wurtzite cadmium(II) telluride, under 1.5 GPa pressure by GGA-PBEsol -> bulk modulus 48 GPa [expt.: CdTe (F-43m) at ambient pressure: bulk modulus = 42.4 GPa]
cristobalite-type BPO4 (space group I-4), +3% biaxial strain in the (100) plane by GGA-PBE -> hole conductivity effective mass (directional harmonic mean) 3.891 m_e
zinc-blende aluminum monophosphide (space group F-43m, No. 216), (110) plane strained biaxially by -0.8% by DFT-LDA -> lowest optical-branch frequency at the BZ center (negative for an imaginary mode) 448.8 cm^-1
rhombohedral AgTaO3 (silver tantalate) (space group R-3c, No. 167) by PET-OMAD-S (machine-learned potential) -> bulk modulus 192 GPa
NiAs-type PtSn, under 2 GPa pressure by PET-OMAD-S (machine-learned potential) -> bulk modulus 145 GPa
rhombohedral ZnGeN2 (zinc germanium dinitride) (space group R-3m, No. 166), ε_biax = +2.4% in the (0001) plane, all other strains zero by RPBE -> electron effective mass m* 0.61 m_e
rhombohedral HfTaVC2 (space group R3m, No. 160) by GGA-PBE (remark: doubtful: it includes the strain energy of another functional's geometry) -> formation enthalpy -0.57 eV/atom
tetragonal CaRh2Ge2 (space group I4/mmm, No. 139) by WC -> electronic density of states near the Fermi level (within about 0.2 eV) 0.317 states/eV per atom
tetragonal TaAlRu2 (space group P4/mmm, No. 123) by GGA-PBEsol -> theoretical band gap 0.00 eV
KCl (muriate of potash), under 8 GPa pressure by PET-OMAD-S (machine-learned potential) -> G_VRH 13.27 GPa, isotropic Young's modulus in the Voigt–Reuss–Hill (VRH) scheme 36.84 GPa, c11 132.9 GPa, c12 16.25 GPa, c44 1.43 GPa, Poisson's ratio νH in the Hill approximation 0.389 [expt.: KCl (Fm-3m) at ambient pressure: C11 = 40.78 GPa, C44 = 6.35 GPa (single crystal, 300 K); KCl (NaCl structure, Fm-3m) at ambient pressure: shear modulus = 9.51 GPa (polycrystal, 298 K, Voigt-Reuss-Hill average of single-crystal constants, from single-crystal elastic constants), Poisson's ratio = 0.278 (polycrystal, 298 K, Voigt-Reuss-Hill average of single-crystal constants, from single-crystal elastic constants); KCl (cubic, Fm-3m) at ambient pressure: Young's modulus = 25 GPa (293 K, polycrystalline average calculated from single-crystal elastic data); KCl (sylvite, Fm-3m) at ambient pressure: C12 = 6.9 GPa (single crystal, 298 K)]
Ge3Si (space group P-4m2), +3% biaxial strain in the (001) plane by GGA-PBEsol -> Debye temperature (elastic) 381.9 K
tetragonal HfSiC2 (space group P-4m2, No. 115), ε_biax = +1.5% in the (001) plane, all other strains zero by r²SCAN -> energy difference ΔE with respect to the unstrained lattice 6.938 meV/atom, ⟨σ∥⟩ (tension positive) 5.564 GPa
ZnTe (zinc telluride), (001) plane strained biaxially by +3% by Stillinger-Weber (force field) -> energy difference ΔE with respect to the unstrained lattice 11.37 meV/atom, ⟨σ∥⟩ (tension positive) 2.177 GPa
TlI (space group Fm-3m) by GGA-PBEsol -> theoretical band gap 1.76 eV [expt.: TlI (Cmcm): band gap = 2.8 eV]
perovskite potassium trifluoromagnesate, under 3 GPa pressure by r²SCAN -> electron effective mass m* 0.51 m_e
antiperovskite Ni3CdN, (001) plane strained biaxially by +3% by r²SCAN -> product of resistivity and electron mean free path along the c direction 12.10 10⁻¹⁶ Ω m²
trigonal WNbCSi (space group P3m1, No. 156) by PET-MAD-S 1.6 (machine-learned potential) (remark: without LO-TO splitting) -> highest phonon wavenumber at q = 0 (without LO–TO splitting) 651 cm^-1
tetragonal NbAlC (space group P4/nmm, No. 129) by revPBE -> electronic density of states near the Fermi level (within about 0.2 eV) 0.451 states/eV per atom
tetragonal TiTaCN (space group P4/mmm, No. 123) by DFT-LDA (remark: without LO-TO splitting) -> highest phonon wavenumber at q = 0 (without LO–TO splitting) 637 cm^-1
tetragonal ordered In0.5Al0.5P (space group P-4m2, No. 115) by GFN1-xTB (tight binding) -> atomic volume 23.8 Å³/atom
tetragonal NiCoSi2 (space group P4/mmm, No. 123) by GGA-PBE -> atomic volume 11.0 Å³/atom
L10 AuCu (space group P4/mmm), at 9 GPa by PET-OMAD-S (machine-learned potential) (remark: without LO-TO splitting) -> highest phonon wavenumber at q = 0 (without LO–TO splitting) 227 cm^-1
6H-carborundum, initialized in the P63mc phase by GGA-PBEsol -> ΔE relative to the ZB phase -1.13 meV/atom
tetragonal NaCdSi (space group P4/nmm, No. 129) by r²SCAN (remark: without LO-TO splitting) -> highest phonon wavenumber at q = 0 (without LO–TO splitting) 251 cm^-1
β1-Cu3Al (space group Fm-3m), +0.8% biaxial strain in the (001) plane by PET-OMat-S (machine-learned potential) -> energy difference ΔE with respect to the unstrained lattice 0.190 meV/atom, ⟨σ∥⟩ (tension positive) 0.348 GPa
trigonal NiCuRu (space group P3m1, No. 156) by GGA-PBEsol -> mass per unit volume 10.39 g cm⁻³, avg. NN distance rNN 2.502 Å, lattice parameter along the a axis 2.578 Å, c lattice constant 6.203 Å, average Ru-site bond length (12 nearest neighbors) 2.574 Å
InGaAlAs3 (space group Imm2) by GGA-PBE (remark: doubtful: the gap is so narrow that the bands may be inverted) -> hole conductivity effective mass (directional harmonic mean) 0.058 m_e
L12 ScRh3 by GGA-PBEsol -> electronic density of states near the Fermi level (within about 0.4 eV) 0.920 states/eV per atom, G_VRH 93.57 GPa, isotropic Young's modulus in the Voigt–Reuss–Hill (VRH) scheme 244.8 GPa, c11 283.7 GPa, c12 177.6 GPa, c44 136.8 GPa
zinc-blende GaAs (space group F-43m), -1.2% biaxial strain in the (001) plane by GGA-PBE -> theoretical lowest direct band-gap energy E_dir 0.191 eV [expt.: unstrained GaAs (ZnS type, F-43m): band gap = 1.35 eV (298 K)]
hexagonal Ti3Al (trititanium aluminide) (space group P63/mmc, No. 194) by HSE03 -> theoretical band gap 0.00 eV [expt.: band gap = 0 eV (metallic, no gap)]
tetragonal Ca2ZnN2 (space group I4/mmm, No. 139) by GGA-PBEsol -> atomic volume 15.6 Å³/atom [expt.: volume = 16.26 Å³/atom (diffraction)]
trigonal ordered Ga0.5Al0.5As (space group P3m1, No. 156) by WC -> theoretical lowest direct band-gap energy E_dir 0.629 eV